SrPt3Al2 (P6/mmm); rev-vdW-DF2 (remark: without LO-TO splitting); highest optical phonon frequency at Γ 373 cm-1
ZnLaSn (P4/nmm); GGA-PBEsol (remark: without LO-TO splitting); highest optical phonon frequency at Γ 167 cm-1
CsInBr2 (R-3m), +1.5% (0001) biaxial strain; r²SCAN (remark: without LO-TO splitting); highest optical phonon frequency at Γ 84 cm-1
CuAuSn (I4/mmm); GGA-PBEsol (remark: without LO-TO splitting); highest optical phonon frequency at Γ 182 cm-1
ZnN6 (C2), -0.8% biaxial strain in the (001) plane; GGA-PBEsol (remark: without LO-TO splitting); highest optical phonon frequency at Γ 2223 cm-1
baddeleyite-type HfO2, -2.4% strain applied along the [100] axis; GGA-PBEsol (remark: without LO-TO splitting); highest optical phonon frequency at Γ 774 cm-1 [measured: unstrained HfO2 (P21/c): highest zone-centre phonon 773 cm⁻¹ (Raman scattering)]
V3Mo (Fm-3m); PET-OMAD-S (machine-learned potential) (remark: without LO-TO splitting); highest optical phonon frequency at Γ 301 cm-1
CaInVF6 (P312), -2.25% uniaxial strain along [0001], other dimensions held; GGA-PBEsol (remark: without LO-TO splitting); highest optical phonon frequency at Γ 493 cm-1
Ga3SbNAs3 (Amm2); PET-MAD-S 1.6 (machine-learned potential) (remark: without LO-TO splitting); highest optical phonon frequency at Γ 495 cm-1
MgLa2GeO6 (R-3), 10 GPa; HSE (remark: without LO-TO splitting); highest optical phonon frequency at Γ 794 cm-1
ordered LiBr0.2I0.8 (I4/mmm); PET-MAD-S 1.6 (machine-learned potential) (remark: without LO-TO splitting); highest optical phonon frequency at Γ 314 cm-1
Ti2FeIr2PdAl2 (P-4m2), -2% (001) biaxial strain; r²SCAN (remark: without LO-TO splitting); highest optical phonon frequency at Γ 350 cm-1
NbIrCo2 (P4/mmm); PET-OMat-S (machine-learned potential) (remark: without LO-TO splitting); highest optical phonon frequency at Γ 227 cm-1
MnP (Cmcm); HSE (remark: without LO-TO splitting); highest optical phonon frequency at Γ 531 cm-1
BSi2Sb (I-42d); PET-OMAD-S (machine-learned potential) (remark: without LO-TO splitting); highest optical phonon frequency at Γ 720 cm-1
Ag2CdTiTe4 (I-42m); PET-OMat-S (machine-learned potential) (remark: without LO-TO splitting); highest optical phonon frequency at Γ 265 cm-1
ordered AlAs0.2Sb0.8 (R3m); r²SCAN (remark: without LO-TO splitting); highest optical phonon frequency at Γ 359 cm-1
KAlSnO4 (I-4); SevenNet-0+D3(BJ) (machine-learned potential) (remark: without LO-TO splitting); highest optical phonon frequency at Γ 801 cm-1
Zn2CoSn (P63/mmc); GGA-PBEsol (remark: without LO-TO splitting); highest optical phonon frequency at Γ 266 cm-1
CsGeSbBr6 (P312), in the unit cell of CsSnSbBr6; r²SCAN (remark: without LO-TO splitting); highest optical phonon frequency at Γ 176 cm-1
Ba3In2O6 (I4/mmm), shear strain of +4.5% between the [110] and [001] directions; GGA-PBEsol (remark: without LO-TO splitting); highest optical phonon frequency at Γ 562 cm-1
CdPbSSe (R3m); MACE-MPA-0 (machine-learned potential) (remark: without LO-TO splitting); highest optical phonon frequency at Γ 204 cm-1
Tl2HgSiSe4 (I-42m), shear strain of +1.2% between the [110] and [001] directions; r²SCAN (remark: without LO-TO splitting); highest optical phonon frequency at Γ 395 cm-1
Mg2Pd3As (R-3m); GGA-PBEsol (remark: without LO-TO splitting); highest optical phonon frequency at Γ 310 cm-1